AuZn5 [P-62m]
functional: r2SCAN meta-GGA
lattice constant a: 4.786 Å
lattice constant c: 4.386 Å
density: 9.996 g/cm³
mean distance to the nearest neighbour: 2.707 Å

Pd4Ni [C2/m]
functional: DFT (PBEsol)
lattice constant a: 4.697 Å
lattice constant b: 2.716 Å
lattice constant c: 10.98 Å
density: 11.60 g/cm³
mean distance to the nearest neighbour: 2.620 Å
mean distance from Pd to its 12 nearest neighbours: 2.713 Å

TiMoS3Te [P3m1]
functional: r²SCAN+rVV10
lattice constant a: 3.350 Å
lattice constant c: 12.53 Å
density: 5.015 g/cm³
mean distance to the nearest neighbour: 2.477 Å

InAl3BAs5 [R3m]
functional: r2SCAN meta-GGA
lattice constant a: 3.961 Å
lattice constant c: 49.00 Å
density: 4.349 g/cm³
mean distance to the nearest neighbour: 2.369 Å

CsMg4SbBi2 [P4/mmm]
functional: r2SCAN meta-GGA
lattice constant a: 4.786 Å
lattice constant c: 11.60 Å
density: 4.810 g/cm³
mean distance to the nearest neighbour: 3.058 Å

Cd3S2Te [P3m1]
functional: r2SCAN meta-GGA
lattice constant a: 4.311 Å
lattice constant c: 10.60 Å
density: 5.149 g/cm³
mean distance to the nearest neighbour: 2.588 Å

θ-aluminum(III) oxide [C2/m]
functional: r2SCAN meta-GGA
lattice constant a: 11.81 Å
lattice constant b: 2.910 Å
lattice constant c: 5.620 Å
density: 3.616 g/cm³
mean distance to the nearest neighbour: 1.786 Å
β of the conventional cell: 104.1 °
measured: a = 11.86, c = 5.63 Å (powder, X-ray diffraction, on the paper's own axes), density = 3.69 g/cm³ (θ)

Al2Sn2Se3S [Fmm2], uniaxial strain ∥ [010]: -4.5%
functional: r2SCAN meta-GGA
lattice constant a: 6.234 Å
lattice constant b: 10.67 Å
lattice constant c: 12.17 Å
density: 4.598 g/cm³
mean distance to the nearest neighbour: 2.482 Å
shortest distance from Se to its first shell of neighbours: 2.400 Å

Pt2AgCu3 [P4/mmm]
functional: r2SCAN meta-GGA
lattice constant a: 2.793 Å
lattice constant c: 10.57 Å
density: 13.88 g/cm³
mean distance to the nearest neighbour: 2.628 Å

CsYIn2Br6 [R3]
functional: DFT (PBEsol)
lattice constant a: 8.057 Å
lattice constant c: 21.02 Å
density: 3.924 g/cm³
mean distance to the nearest neighbour: 2.936 Å
mean distance from Br to its nearest neighbour: 2.789 Å

Hf2Zr2CN [Cmmm]
functional: r2SCAN meta-GGA
lattice constant a: 7.582 Å
lattice constant b: 7.711 Å
lattice constant c: 3.329 Å
density: 9.649 g/cm³
mean distance to the nearest neighbour: 2.261 Å

V4GePN2 [P-6m2]
functional: r2SCAN meta-GGA
lattice constant a: 3.017 Å
lattice constant c: 11.42 Å
density: 6.187 g/cm³
mean distance to the nearest neighbour: 2.141 Å

Ta2NbCN2 [Pm]
functional: r2SCAN meta-GGA
lattice constant a: 5.203 Å
lattice constant b: 2.927 Å
lattice constant c: 5.279 Å
density: 11.73 g/cm³
mean distance to the nearest neighbour: 2.089 Å
mean distance from Nb to its 6 nearest neighbours: 2.196 Å

thortveitite-type scandium digermanate
functional: r2SCAN meta-GGA
lattice constant a: 6.567 Å
lattice constant b: 8.701 Å
lattice constant c: 4.921 Å
density: 4.203 g/cm³
mean distance to the nearest neighbour: 1.804 Å
β of the conventional cell: 102.7 °

Sc2ZnGeN4 [I-4]
functional: HSE06 hybrid DFT
lattice constant a: 4.685 Å
lattice constant c: 9.368 Å
density: 4.586 g/cm³
mean distance to the nearest neighbour: 1.955 Å

Sn3Se2I2 [C2/m]
functional: HSE06 hybrid DFT
lattice constant a: 14.07 Å
lattice constant b: 4.350 Å
lattice constant c: 8.531 Å
density: 4.955 g/cm³
mean distance to the nearest neighbour: 2.892 Å
β of the conventional cell: 99.79 °

zinc-blende AlAs [F-43m]
functional: DFT (PBEsol)
lattice constant a: 5.681 Å
density: 3.691 g/cm³
mean distance to the nearest neighbour: 2.460 Å
shortest distance from As to its first shell of neighbours: 2.460 Å
longest distance from As to its first shell of neighbours: 2.460 Å
measured: a = 5.66 Å (298 K), density = 3.7 g/cm³

Cd2Zn3S3Se2 [R3m]
functional: r2SCAN meta-GGA
lattice constant a: 4.003 Å
lattice constant c: 49.85 Å
density: 4.861 g/cm³
mean distance to the nearest neighbour: 2.410 Å

Ge2Sn4Se5Te [P3m1], under biaxial strain of -1.5% in the (11-20) plane
functional: r2SCAN meta-GGA
lattice constant a: 4.128 Å
lattice constant c: 21.50 Å
density: 5.913 g/cm³
mean distance to the nearest neighbour: 2.796 Å
shortest distance from Ge to its first shell of neighbours: 2.694 Å
longest distance from Ge to its first shell of neighbours: 3.102 Å

Ca3SnSe4 [P4/mmm], pressure: 1 GPa
functional: HSE06 hybrid DFT
lattice constant a: 4.192 Å
lattice constant c: 11.90 Å
density: 4.407 g/cm³
mean distance to the nearest neighbour: 2.959 Å
shortest distance from Se to its first shell of neighbours: 2.950 Å
longest distance from Se to its first shell of neighbours: 2.999 Å

WGe [P2_13], uniaxial strain ∥ [111]: -1.5%
functional: DFT (PBEsol)
lattice constant a: 4.941 Å
density: 14.13 g/cm³
mean distance to the nearest neighbour: 2.484 Å
shortest distance from Ge to its first shell of neighbours: 2.465 Å
longest distance from Ge to its first shell of neighbours: 3.079 Å
mean transverse strain: 0.412 %

ScVO4 (scandium orthovanadate) [P2/c]
functional: r2SCAN meta-GGA
lattice constant a: 4.750 Å
lattice constant b: 5.249 Å
lattice constant c: 4.947 Å
density: 4.338 g/cm³
mean distance to the nearest neighbour: 1.822 Å
β of the conventional cell: 96.97 °
measured: ScVO4 (I41/amd): density = 3600 kg/m³, or 3.6 g/cm³

HgSnSe [Cmme], pressure: 3 GPa
functional: r2SCAN meta-GGA
lattice constant a: 5.837 Å
lattice constant b: 5.949 Å
lattice constant c: 8.766 Å
density: 8.691 g/cm³
mean distance to the nearest neighbour: 2.812 Å
shortest distance from Hg to its first shell of neighbours: 2.918 Å

ZrAl2 (zirconium dialuminide) [P6/mmm], uniaxial strain ∥ [1-100]: -4.5%
functional: r2SCAN meta-GGA
lattice constant a: 4.270 Å
lattice constant c: 3.248 Å
density: 4.578 g/cm³
mean distance to the nearest neighbour: 2.612 Å
shortest distance from Zr to its first shell of neighbours: 2.908 Å
longest distance from Zr to its first shell of neighbours: 3.248 Å
measured: unstrained ZrAl2 (P63/mmc): density = 4.561 g/cm³ (X-ray density)

B2 ScIr [Pm-3m]
functional: DFT (PBEsol)
lattice constant a: 3.191 Å
density: 12.12 g/cm³
mean distance to the nearest neighbour: 2.764 Å
mean distance from Sc to its 8 nearest neighbours: 2.764 Å
measured: a = 3.205 Å (CsCl type)

gahnite (zinc aluminate)
functional: HSE06 hybrid DFT
lattice constant a: 8.081 Å
density: 4.616 g/cm³
mean distance to the nearest neighbour: 1.917 Å
shortest distance from Al to its first shell of neighbours: 1.912 Å
longest distance from Al to its first shell of neighbours: 1.912 Å
measured: a = 8.087 Å (spinel), density = 4.55 g/cm³ (gahnite, specific gravity of mineral)

SnPt2Se6 [C2/m]
functional: rVV10
lattice constant a: 11.76 Å
lattice constant b: 3.834 Å
lattice constant c: 10.50 Å
density: 7.445 g/cm³
mean distance to the nearest neighbour: 2.584 Å
β of the conventional cell: 112.2 °

hexagonal tantalum diboride, uniaxial strain ∥ [11-20]: -3%
functional: r2SCAN meta-GGA
lattice constant a: 3.068 Å
lattice constant c: 3.357 Å
density: 12.49 g/cm³
mean distance to the nearest neighbour: 1.969 Å
shortest distance from B to its first shell of neighbours: 1.743 Å
longest distance from B to its first shell of neighbours: 1.786 Å
measured: unstrained TaB2 (P6/mmm): density = 12.58 g/cm³; unstrained TaB2 (hexagonal, P6/mmm): a = 3.078 Å

Sn4SSeTe2 [R3m], under biaxial strain of +2.4% in the (11-20) plane
functional: r2SCAN meta-GGA
lattice constant a: 4.397 Å
lattice constant c: 44.58 Å
density: 5.721 g/cm³
strain normal to the (11-20) plane: -1.372 %

TiTa2V3C3 [P3m1]
functional: r2SCAN meta-GGA
lattice constant a: 2.992 Å
lattice constant c: 14.16 Å
density: 9.055 g/cm³
mean distance to the nearest neighbour: 2.079 Å

CoAsS (cobalt arsenide sulfide) [Pmn2_1]
functional: r2SCAN meta-GGA
lattice constant a: 3.466 Å
lattice constant b: 4.585 Å
lattice constant c: 5.547 Å
density: 6.250 g/cm³
mean distance to the nearest neighbour: 2.269 Å
measured: CoAsS (cobaltite, Pca21): density = 6.35 g/cm³ (298 K, X-ray density)

zinc-blende CdSe [F-43m]
functional: r2SCAN meta-GGA
lattice constant a: 6.138 Å
density: 5.496 g/cm³
mean distance to the nearest neighbour: 2.658 Å
mean distance from Cd to its 4 nearest neighbours: 2.658 Å
measured: a = 6.05 Å (sphalerite, 298 K), density = 5.66 g/cm³ (zinc blende)